First-principles data

| formula | space group | measured | theory | atomic volume [A^3/atom] |
|---|---|---|---|---|
| ferberite (iron(II) tungstate) | P2/c, monoclinic | volume 11.66 Å³/atom (diffraction) | optB88-vdW | 11.1 |
| PbB₄O₇ (lead tetraborate) | Pmn2₁, orthorhombic | volume 8.58 Å³/atom (293 K, diffraction) | GGA-PBEsol | 8.6 |